DFT results

Task: estimate the r2SCAN+U result for WAlGdO6 in P-31c.
Answer: atomic volume 12.0 Å^3/atom

Task: estimate the GGA-PBE result for spherocobaltite (CoCO3).
Answer: atomic volume 9.6 Å^3/atom
Experimentally, it has a volume of 9.39 Å³/atom (diffraction).

Q: What does DFT-LDA give for Th7Ge3 in P6_3mc?
A: The atomic volume is 27.1 Å^3/atom.

Q: What does r²SCAN give for Gd4Ni3Ru3Ga2 in R-3m?
A: The atomic volume is 17.2 Å^3/atom.

Q: What does GGA-PBE give for La3Al in Cmcm?
A: The atomic volume is 31.8 Å^3/atom.

Q: What does HSE06+D3 give for CoO2H in Cmc2_1?
A: The atomic volume is 7.7 Å^3/atom.
When CoO2H (P63/mmc) is measured, the volume is 7.77 Å³/atom (diffraction).

Task: estimate the r2SCAN+rVV10 result for Gd3(OH)3S3·H2O in Cm.
Answer: atomic volume 13.8 Å^3/atom

Task: estimate the r²SCAN result for MgAg2Se2 in P-42m.
Answer: atomic volume 23.3 Å^3/atom

Task: estimate the r2SCAN+U+rVV10 result for KFeCl4 in Pm.
Answer: atomic volume 29.0 Å^3/atom
Experiment gives KFeCl4 (P21) a volume of 29.37 Å³/atom (293 K, diffraction).

Q: What does HSE give for stolzite (WPbO4)?
A: The atomic volume is 15.3 Å^3/atom.
Experimentally, WPbO4 (I41/a) has a volume of 14.89 Å³/atom (diffraction).

Task: estimate the r2SCAN+D4 result for AlLiSi2O6 in P1.
Answer: atomic volume 14.7 Å^3/atom
Experiment gives AlLiSi2O6 (C2/c) a volume of 9.74 Å³/atom (diffraction).

Task: estimate the GGA-PBE result for CsAu in F-43m.
Answer: atomic volume 70.2 Å^3/atom
Measurements on CsAu (Pm-3m) find a volume of 38.60 Å³/atom (293 K, diffraction).